Q: What does SevenNet-l3i5 (machine-learned potential) give for niobium diarsenide (#12)?
A: The cell volume per atom is 18.5 Å^3/atom.
Measurements on NbAs2 (C2/m) find a volume of 18.01 Å³/atom (295 K, diffraction).

Q: What does DFT-PBEsol give for the Mn-Fe compound MnFe5 (#12)?
A: The cell volume per atom is 10.8 Å^3/atom.

Task: estimate the revPBE result for the Mg-La-Au-Al compound MgLaAuAl (#216).
Answer: cell volume per atom 23.7 Å^3/atom

Q: What does DFT-PBE give for cubic gallium(III) arsenide?
A: The cell volume per atom is 23.7 Å^3/atom.
Experimentally, it has a volume of 22.59 Å³/atom (diffraction).

Task: estimate the DFT-PBE result for Ta2Si (I4/mcm).
Answer: cell volume per atom 16.2 Å^3/atom

Task: estimate the SevenNet-0+D3(BJ) (machine-learned potential) result for GeN2OSi (#4).
Answer: cell volume per atom 12.8 Å^3/atom

Q: What does DFT-PBE give for the Au-Cu compound AuCu2 (#164)?
A: The cell volume per atom is 14.4 Å^3/atom.

Q: What does DFT-PBEsol give for Mg3Zn3Te5Se (P31m)?
A: The cell volume per atom is 29.5 Å^3/atom.

Task: estimate the DFT-r2SCAN result for Ge2Si2TaTi (#22).
Answer: cell volume per atom 15.1 Å^3/atom

Task: estimate the SevenNet-0 (machine-learned potential) result for KLiTa2O6 (potassium lithium tantalum oxide) (#146).
Answer: cell volume per atom 12.8 Å^3/atom

Task: estimate the DFT-PBE result for AlAs2In2Sb (#156).
Answer: cell volume per atom 29.5 Å^3/atom

Q: What does DFT-PBEsol give for the Co-Pd compound Co6Pd (#12)?
A: The cell volume per atom is 11.1 Å^3/atom.

Q: What does revPBE give for Zr2SnGeO8 (I-42m)?
A: The cell volume per atom is 11.6 Å^3/atom.

Q: What does PBE+D3(BJ) give for In2GaAlAs4 (indium gallium aluminum arsenide) (#25)?
A: The cell volume per atom is 26.0 Å^3/atom.

Task: estimate the DFT-PBEsol result for BaMg2Sb2 (barium magnesium antimonide) (#129).
Answer: cell volume per atom 29.5 Å^3/atom
In the lab, BaMg2Sb2 (P-3m1) shows a volume of 31.92 Å³/atom (diffraction).

Q: What does DFT-PBEsol give for CGeSi6 (#8)?
A: The cell volume per atom is 17.6 Å^3/atom.

Task: estimate the PBE+D3(BJ) result for PtS2Se2Sn (#6).
Answer: cell volume per atom 21.2 Å^3/atom

Task: estimate the PET-OMAD-S (machine-learned potential) result for CuInSSe (#160).
Answer: cell volume per atom 22.1 Å^3/atom

Q: What does PBE+D3(BJ) give for chalcopyrite LiInTe2 (I-42d)?
A: The cell volume per atom is 32.0 Å^3/atom.

Q: What does DFT-PBE give for PdPt3SiGe3 (I4mm)?
A: The cell volume per atom is 16.0 Å^3/atom.

Q: What does DFT-PBEsol give for LiMnAs (lithium manganese arsenide) (#129) (remark: not the ground state)?
A: The cell volume per atom is 14.9 Å^3/atom.

Q: What does SevenNet-l3i5 (machine-learned potential) give for the Ba-Pb compound BaPb3 (#166)?
A: The cell volume per atom is 35.1 Å^3/atom.

Q: What does DFT-PBE give for Hf2TiN2 (hafnium titanium nitride) (#10)?
A: The cell volume per atom is 13.0 Å^3/atom.

Q: What does DFT-PBE give for Bi2CdS4 (bismuth cadmium sulfide) (#122)?
A: The cell volume per atom is 27.1 Å^3/atom.